DFT results

Al3In4P4Sb3 [R3m, No. 160]
functional: PBEsol
remark: doubtful
lattice thermal conductivity parallel to c (300 K): 5.233 W/m-K

In3Ga2As2P3 [R3m]
functional: r2SCAN
remark: doubtful
lattice thermal conductivity parallel to c (300 K): 13.91 W/m-K

F2Sr2Te [I4/mmm, No. 139]
functional: PBEsol
remark: doubtful: two programs disagree under PBEsol
lattice thermal conductivity parallel to c (300 K): 2.841 W/m-K

InBN2 [P-4m2]
functional: r2SCAN
remark: doubtful: two programs disagree under PBEsol
lattice thermal conductivity parallel to c (300 K): 22.80 W/m-K

LiMgSb [P6_3mc, No. 186]
functional: r2SCAN
remark: doubtful: two programs disagree under PBEsol
lattice thermal conductivity parallel to c (300 K): 5.148 W/m-K

AlGa3In2N6 [P3m1, No. 156]
functional: r2SCAN
remark: doubtful
lattice thermal conductivity parallel to c (300 K): 42.79 W/m-K

AlIn3N7Sc3 [R3m, No. 160]
functional: r2SCAN
remark: doubtful
lattice thermal conductivity parallel to c (300 K): 5.606 W/m-K

C2SiTi [P-4m2, No. 115], under 5 GPa
functional: r2SCAN
remark: doubtful: two programs disagree under PBEsol
lattice thermal conductivity parallel to c (300 K): 63.97 W/m-K

Mg2Te7Zn5 [R3m, No. 160]
functional: PBEsol
remark: doubtful
lattice thermal conductivity parallel to c (300 K): 5.660 W/m-K

Si3Sn [R3m, No. 160]
functional: r2SCAN
remark: doubtful
lattice thermal conductivity parallel to c (300 K): 39.03 W/m-K

Al4As3Sb [P3m1, No. 156]
functional: r2SCAN
remark: doubtful
lattice thermal conductivity parallel to c (300 K): 30.29 W/m-K

AlSiTe [R-3m]
functional: r2SCAN+rVV10
remark: doubtful
lattice thermal conductivity parallel to c (300 K): 2.083 W/m-K

Al2N4SnZn [I-4, No. 82]
functional: r2SCAN
remark: doubtful
lattice thermal conductivity parallel to c (300 K): 51.65 W/m-K

AlB2N2P [I-4m2, No. 119], +1.5% uniaxial strain parallel to [110]
functional: PBEsol
remark: doubtful
lattice thermal conductivity parallel to c (300 K): 40.88 W/m-K

AsGaHgS [R3m, No. 160]
functional: PBEsol
remark: doubtful
lattice thermal conductivity parallel to c (300 K): 2.618 W/m-K

GaAlN2 [P3m1]
functional: PBEsol
remark: doubtful
lattice thermal conductivity parallel to c (300 K): 118.3 W/m-K

h-boron nitride
functional: rev-vdW-DF2
remark: doubtful
lattice thermal conductivity parallel to c (300 K): 6.191 W/m-K
observed: thermal conductivity = 3.3 W/(m K) (along c, 295 K, thermoreflectance)

B3N2P [I-4m2]
functional: PBEsol
remark: doubtful
lattice thermal conductivity parallel to c (300 K): 142.2 W/m-K

Ge9Sn5 [R3m, No. 160]
functional: PBEsol
remark: doubtful; metallic, and in good metals electrons carry most of the heat; the lattice part leaves out scattering by electrons, so may be too high
lattice thermal conductivity parallel to c (300 K): 12.68 W/m-K

Cd2MgTe5Zn2 [R3m, No. 160]
functional: r2SCAN
remark: doubtful
lattice thermal conductivity parallel to c (300 K): 3.241 W/m-K

carborundum [P-6m2, No. 187]
functional: rev-vdW-DF2
remark: doubtful: two programs disagree under rev-vdW-DF2
lattice thermal conductivity parallel to c (300 K): 4.815 W/m-K
observed: SiC (6H, P63mc): thermal conductivity = 273 W/(m K) (single crystal, along c, 300 K, semi-insulating)

CdMg2O3 [P-3m1, No. 164], -0.8% (10-10) biaxial strain
functional: PBEsol
remark: doubtful
lattice thermal conductivity parallel to c (300 K): 7.665 W/m-K

Ge2PbSi7 [R3m, No. 160]
functional: r2SCAN
remark: doubtful; metallic, and in good metals electrons carry most of the heat; the lattice part leaves out scattering by electrons, so may be too high
lattice thermal conductivity parallel to c (300 K): 5.821 W/m-K

AlBN2 [R3m, No. 160]
functional: r2SCAN
remark: doubtful
lattice thermal conductivity parallel to c (300 K): 30.90 W/m-K

AlInN8Sc6 [R3m, No. 160]
functional: r2SCAN
remark: doubtful
lattice thermal conductivity parallel to c (300 K): 8.453 W/m-K

HgMgSeTe [R3m, No. 160]
functional: r2SCAN
remark: doubtful
lattice thermal conductivity parallel to c (300 K): 1.342 W/m-K

Ga5P3Sb2 [R3m, No. 160]
functional: PBEsol
remark: doubtful
lattice thermal conductivity parallel to c (300 K): 10.81 W/m-K

ScCu2GaO4 [P-3m1]
functional: r2SCAN
remark: doubtful
lattice thermal conductivity parallel to c (300 K): 23.98 W/m-K

AsGa2In4Sb5 [P3m1, No. 156]
functional: PBEsol
remark: doubtful
lattice thermal conductivity parallel to c (300 K): 6.460 W/m-K

Y2O2Te [I4/mmm]
functional: PBEsol
remark: doubtful
lattice thermal conductivity parallel to c (300 K): 2.135 W/m-K

LiNbO3-type lithium metatantalate
functional: PBEsol
lattice thermal conductivity parallel to c (300 K): 7.307 W/m-K
observed: thermal conductivity = 4.2 W/(m K) (single crystal)

S2Se3Te2Zn7 [R3m, No. 160]
functional: PBEsol
remark: doubtful
lattice thermal conductivity parallel to c (300 K): 6.958 W/m-K